Task: estimate the optB88-vdW result for In2S2Se (I41md).
Answer: volume 31.2 Å³ per atom

Q: What does MS0 give for Zr₂TiS₂Se₄ (P-3m1, trigonal) (remark: doubtful: it includes the strain energy of another functional's geometry)?
A: The energy of formation is -1.38 eV per atom.

Q: What does DD-RSH-CAM give for CdI2-type vanadium diiodide (P-3m1, trigonal)?
A: The theoretical band gap is 4.91 eV.

Q: What does RPA@r2SCAN give for CsNO2 (Amm2)?
A: The energy of formation is -0.98 eV per atom.
As measured, CsNO2 (cubic, Pm-3m) has a formation enthalpy of -369.4 kJ/mol, or -0.9571 eV/atom (298 K).

Task: estimate the r2SCAN result for ZrHfPt (P4/nmm, tetragonal) (on the lattice of ZrTiPt).
Answer: mean distance to the nearest neighbour 2.801 Å and mean distance from the Hf site to its 14 nearest neighbours 3.049 Å

Q: What does PBEsol give for Ag₂ZnSiS₄ (Pmn2₁, orthorhombic) (+2% biaxial strain in the (001) plane, other dimensions held)?
A: The theoretical smallest direct gap is 1.205 eV.
In experiments on unstrained Ag2ZnSiS4 (Pc), the optical gap is 3.28 eV (at an unstated temperature, by diffuse reflectance spectroscopy).

Q: What does r2SCAN give for Ga₅N₂As₃ (R3m, rhombohedral)?
A: The volume is 17.9 Å³ per atom.

Q: What does PBEsol give for BaCu₂O₄ (I4₁/a, tetragonal) (remark: doubtful)?
A: The static permittivity is 14.6.

Task: estimate the PBEsol result for ordered SnS₀.₈Se₀.₂ (I4/mmm, tetragonal).
Answer: theoretical band gap 0.00 eV
When SnS0.8Se0.2 (alloy, orthorhombic, Pnma) is measured, the smallest direct gap is 1.2 eV (film, UV-Vis transmission).

Q: What does r2SCAN+D3(BJ) give for CuC₂NH₂Br (P-1, triclinic) (+1.2% biaxial strain in the (010) plane)?
A: The volume is 13.4 Å³ per atom.
Measurements on unstrained CuC2NH2Br (P-1) find a volume of 13.89 Å³/atom (120 K, diffraction).

Task: estimate the PET-OMat-S (machine-learned potential) result for RbAu₂PSe₄ (I222, orthorhombic) (at 1.5 GPa).
Answer: volume 28.3 Å³ per atom

Q: What does PBEsol give for Ag₃SbO₄ (P-43n, cubic) (+2% uniaxial strain along [110])?
A: The density of states within about 0.4 eV of the Fermi level is 0.364 states/eV per atom, the energy relative to the unstrained cell is -0.022 meV/atom and the uniaxial stress, positive in tension is 0.326 GPa.